Simulation summary

crystal, space group, system, theory, remark, result, experiment
ScIn22MoSe30S6 (0 0 1), "Cm, #8", -, r2SCAN+rVV10, -, surface energy 0.49 J/m2, -
Na9Li3BiNb3O16, "R3m, #160", -, DFT (r2SCAN), -, magnetic moment 0.00 μB/atom, -
Ta7Nb12N20, R-3m, (10-11) surface, DFT (r2SCAN), -, surface energy 2.40 J/m2, -
Mg6Ni3Zn2InSb3Te6, "P3m1, #156", -, DFT (r2SCAN), -, magnetic moment 0.00 μB/atom, -
Hf6ON2, "P-31m, #162", -, DFT (r2SCAN), -, density 13.46 g/cm³; energy above competing phases 44 meV/atom; cohesive energy 7.14 eV/atom; states at Fermi level 0.65 per eV per atom, -
MnFe5Al2, P-4m2, (112) surface, DFT (r2SCAN), -, work function 4.24 eV, -
Ti3Cu2ZnGa6 (1 1 6), "I4/mmm, #139", -, RPBE, -, adsorption energy of H by RPBE -0.26 eV, -
La7Cu8RhO16, "P2/m, #10", -, r2SCANh, -, theoretical band gap 2.81 eV, -
TaPt5Zn, P4/mmm, -, DFT (r2SCAN), -, magnetic moment 0.00 μB/atom, -
Zn3Be8InTe12, "P1, #1", -, hybrid DFT (HSE06), -, magnetic moment 0.00 μB/atom, -
Cs3Li2ZnPSeS, "Pmn2_1, #31", spin-unpolarized, rev-vdW-DF2, -, theoretical band gap 1.52 eV, -
Nb3CuC2S2, P3m1, (10-14) surface, DFT (r2SCAN), -, surface energy 1.32 J/m2, -
Na2InCr2S6, C2/m, -, DFT (r2SCAN), -, volume 20.3 Å³/atom, -
Li3VO4, I-43m, -, r2SCAN+U, -, volume 8.3 Å³/atom, Li3VO4 (Pmn21): volume 10.65 Å³/atom (diffraction)
CsSc3Zr4N8, "P3m1, #156", -, DFT (r2SCAN), -, bulk modulus 178 GPa, -
orthorhombic CuGeO3, Pmma, (001) surface, r2SCAN+U, -, ionization potential 7.59 eV, -
TlAsF6, "R-3, #148", -, DFT (r2SCAN), -, formation energy -2.31 eV/atom, -
NaSc6OsI12, "R-3, #148", -, DFT (r2SCAN), the magnetic order is undecided, largest atomic moment 0.24 μB; magnetisation 0.00 T, -
Rb2TiO3, Cmcm, -, DFT (r2SCAN), -, formation energy -2.62 eV/atom, -
HfSbN, "Cmcm, #63", -, DFT (r2SCAN), -, density 8.20 g/cm³; cohesive energy 5.67 eV/atom; states at Fermi level 0.275 per eV per atom, -
Ta4HgSe, "Pmma, #51", -, r2SCAN+rVV10, -, magnetic moment 0.00 μB/atom, -
GaAsO4, "I4_1md, #109", -, DFT (r2SCAN), -, bulk modulus 216 GPa, -
B6AsP5, "P31m, #157", -, DFT (r2SCAN), -, formation energy -0.40 eV/atom, -
CrSi2, I4/mmm, "(001) surface, no spin", DFT (r2SCAN), -, surface energy 2.62 J/m2, -